1. ordered Hf0.5Ti1.5Sn in P3m1: PET-MAD-S 1.6 (machine-learned potential) volume 19.0 Å³ per atom
2. RbMgBiCl6 in P312, at 3 GPa: HSE06 volume 28.0 Å³ per atom
3. Ni6BBi2 in Fm-3m: r2SCAN volume 13.0 Å³ per atom
4. Ba2PtNi3 in R-3m, ε_[0001] = +1%, uniaxial: PBEsol volume 18.0 Å³ per atom
5. ZrCu2Sn in P63/mmc, -3.6% biaxial strain parallel to (0001): SOGGA volume 15.7 Å³ per atom
6. C4H6N6O3 in C2/c: rVV10 volume 9.5 Å³ per atom; vs measured: volume = 9.76 Å³/atom (100 K, diffraction)
7. HfCrN in P4/nmm: PBEsol volume 11.6 Å³ per atom
8. BaZnGa2 in Cmcm: PET-OMAD-S (machine-learned potential) volume 23.4 Å³ per atom
9. Hg3S2Se in P63mc: LDA volume 26.0 Å³ per atom
10. Sc4Pd3Au in Pm: r2SCAN volume 18.9 Å³ per atom
11. Hf2NiAl3 in R-3m: MACE-MPA-0 (machine-learned potential) volume 16.4 Å³ per atom
12. LaAuSe2 in Pc: PBEsol volume 30.0 Å³ per atom
13. V5Ta in P-62m: r²SCAN+rVV10 volume 14.4 Å³ per atom
14. TaNbPt in Fmmm: SevenNet-l3i5 (machine-learned potential) (remark: doubtful: it relaxed to a cell whose proportions differ from the given one's by over 8%) volume 18.2 Å³ per atom
15. WPt5 in P-62m: PET-OMAD-S (machine-learned potential) volume 15.0 Å³ per atom
16. AuBiS2 in R-3m: SevenNet-0 (machine-learned potential) volume 21.6 Å³ per atom
17. CaPdAs in P-6m2: HSE06 volume 21.5 Å³ per atom
18. BaSr2Co3O6 in C2: r2SCAN volume 15.6 Å³ per atom
19. C8H12O4 in P-1: BEEF-vdW volume 8.9 Å³ per atom; vs measured: volume = 8.83 Å³/atom (296 K, diffraction)
20. W2CrSe4Te2 in P3m1, under 2 GPa: r²SCAN+rVV10 volume 21.5 Å³ per atom
21. Ag2IrI6 in R-3: HSE06+D3(BJ) volume 29.8 Å³ per atom
22. IrAlO4 in Pmmn: MACE-MPA-0 (machine-learned potential) volume 10.1 Å³ per atom
23. TiSi3NbC5 in P3m1, -0.5% uniaxial strain along [0001]: r2SCAN volume 11.6 Å³ per atom
24. CaLu2O4 in Fd-3m: AM05 volume 14.9 Å³ per atom; vs measured: CaLu2O4 (Pnma): volume = 13.29 Å³/atom (diffraction)
25. LaY3Ge2Mo2O16 in C2, -1.5% biaxial strain parallel to (010): MACE-MPA-0 (machine-learned potential) volume 12.5 Å³ per atom
26. Mg2Cd2SSe3 in P3m1: PBEsol volume 26.3 Å³ per atom
27. Ta2Nb3Hg in Cmmm: r2SCAN volume 18.2 Å³ per atom
28. SrAl2ZrO6 in P4/mmm: rigid-ion Morse (force field) volume 10.2 Å³ per atom
29. VCuO2 in P63/mmc: AM05 volume 9.9 Å³ per atom
30. Hg3Zn3S4Se2 in P3m1, ε_[11-20] = +1.5%, uniaxial: Stillinger-Weber (force field) volume 23.5 Å³ per atom
31. H2InCl5 in P1: SevenNet-l3i5+D3(BJ) (machine-learned potential) volume 24.7 Å³ per atom
32. lithium tantalate in Pnma, under 6 GPa: PET-OMat-S (machine-learned potential) volume 9.6 Å³ per atom; vs measured: LiTaO3 (R3c) at ambient pressure: volume = 10.56 Å³/atom (diffraction)